First-principles data

Li7NbAs4 (C2/c) / r²SCAN / formation energy: -0.85 eV/atom
Si2GeO6 (C2), +2.25% biaxial strain parallel to (001), zero out-of-plane strain / GGA-PBEsol (remark: doubtful) / hole mass (harmonic mean over directions): 3.280 m_e
CuGaI4 (I-4), under biaxial strain of +0.75% in the (001) plane / PET-OMAD-S (machine-learned potential) / energy relative to the unstrained cell: 0.089 meV/atom / mean in-plane stress, positive in tension: 0.053 GPa
Mn2PCl (P3m1), ferromagnetically ordered / TPSS / density of states within about 0.2 eV of the Fermi level: 0.497 states/eV per atom / mean Fermi velocity: 2.641 10⁵ m/s / spin polarisation near the Fermi level: -46.72 % / largest spin moment on one atom: 3.607 μB
Ga2InN3 (P-3m1) / PET-MAD-S 1.6 (machine-learned potential) / volume: 10.4 Å³/atom
HgZn2S2Se (P3m1) / PBE+D3(BJ) / calculated band gap: 0.60 eV
GaAl2B3N6 (Cm) / GGA-PBEsol / volume: 8.2 Å³/atom
RuNiAl2 (P4/mmm) / PET-OMat-S (machine-learned potential) (remark: without LO-TO splitting) / highest zone-center phonon frequency: 379 cm-1
AuCu2 (P-3m1), -3% [0001] uniaxial strain / revPBE (remark: without LO-TO splitting) / highest zone-center phonon frequency: 234 cm-1
ZrNBr, sheet, in-plane strain: +2%, biaxial / LDA / ionization energy: 6.69 eV
Cs2LiGdCl6 (Fm-3m) / PBE+U / volume: 30.4 Å³/atom
hexagonal Ni2In / optB88-vdW / calculated band gap: 0.00 eV
RbPbI2Br (Pmmm), initial structure: P21/m / GGA-PBEsol / density: 4.820 g/cm³ / mean distance to the nearest neighbour: 3.264 Å / lattice constant a: 4.498 Å / lattice constant b: 5.789 Å / lattice constant c: 8.287 Å / shortest distance from Pb to another atom: 2.894 Å
Y2Sc3In2N7 (Imm2) / PET-MAD-S 1.6+D3(BJ) (machine-learned potential) / bulk modulus: 183 GPa
anatase-type ZrO2 (I4_1/amd), under biaxial strain of +2% in the (001) plane / r²SCAN / volume: 14.6 Å³/atom; vs measured: unstrained ZrO2 (P21/c): volume 11.88 Å³/atom (diffraction)
Sn3SeTe2 (P-3m1), at a pressure of 8 GPa / GGA-PBE / lowest optical phonon at the zone centre (negative if imaginary): 70.28 cm⁻¹
CdZnSn2O6 (R3) / GGA-PBE / lowest optical phonon at the zone centre (negative if imaginary): 99.00 cm⁻¹
Ti2W3CN4 (P3m1), under biaxial strain of -1.5% in the (0001) plane / revPBE / calculated band gap: 0.00 eV
HfWTi2O8 (Cmmm), -3% [100] uniaxial strain / PBEsol+U / density of states within about 0.4 eV of the Fermi level: 0.272 states/eV per atom / spin polarisation near the Fermi level: 65.36 % / largest spin moment on one atom: 0.968 μB
CdZnSeTe (P3m1), under biaxial strain of +1.5% in the (10-10) plane / HSE / calculated smallest direct gap: 1.395 eV
ScGaO3 (Pnma) / GGA-PBEsol (remark: doubtful) / hole mass (harmonic mean over directions): 1.375 m_e
Sc2Ga3AlN6 (P2/m) / SevenNet-l3i5 (machine-learned potential) / shear modulus (Hill average): 95.46 GPa / Young's modulus (Hill average): 249.6 GPa / Poisson's ratio (Hill average): 0.307 / longitudinal speed of sound in a polycrystal: 7.868 km/s / transverse speed of sound in a polycrystal: 4.151 km/s / elastic Debye temperature: 636.2 K
PtNiGeSi (Pm), +2% biaxial strain in the (100) plane / GGA-PBEsol / longest distance from Pt to its first shell of neighbours: 2.909 Å / strain normal to the (100) plane: -1.886 %
CoCu3 (Pmm2) / GGA-PBEsol / formation energy: 0.14 eV/atom